Simulation summary

Within r2SCAN+rVV10, hafnium disulfide (#166) is found to have a V/N of 23 A^3/atom.

Br5Na2Tl3 (#12) was studied in PBEsol, where its V/N equals 31 A^3/atom.

Ni5Au (P4/mmm) was studied in r2SCAN, where its V/N equals 12 A^3/atom.

Within PBEsol, GeO4Ti (#65) is found to have a V/N of 10 A^3/atom.

CTa2Zr (#12) was studied in PBEsol, where its V/N equals 16 A^3/atom.

Sr2IrNiO6 (Fm-3m) was studied in MACE-MPA-0 (machine-learned potential), where its V/N equals 13 A^3/atom.

Within PET-OMat-S (machine-learned potential), AsGa2InP2 (#119) is found to have a V/N of 24 A^3/atom.

AcAg2LaSe4 (#10) was studied in SevenNet-l3i5 (machine-learned potential), where its V/N equals 27 A^3/atom.

Within optB86b-vdW, CaGaSiSr (#38) is found to have a V/N of 27 A^3/atom.

Within LDA, AlCu2Ni (#123) is found to have a V/N of 11 A^3/atom.

Within r2SCAN+SOC, AsIn4P2Te (#65) is found to have a V/N of 23 A^3/atom.

Within HSE06, Mg2PdH4 (I4/mmm) is found to have a V/N of 9 A^3/atom.

Within r2SCAN, C3Si2Zr (#44) (uniaxial [010] strain of +3%) is found to have a V/N of 12 A^3/atom.

InMg2NaS2Se2 (#42) was studied in HSE06, where its V/N equals 26 A^3/atom.

Ba3Zn3SbAs2H3 (R3) was studied in PBEsol, where its V/N equals 21 A^3/atom.

stannite Cu2HgSnSe4 (I-42m) was studied in GAM, where its V/N equals 27 A^3/atom. In the lab, it shows a volume of 24.25 Å³/atom (diffraction).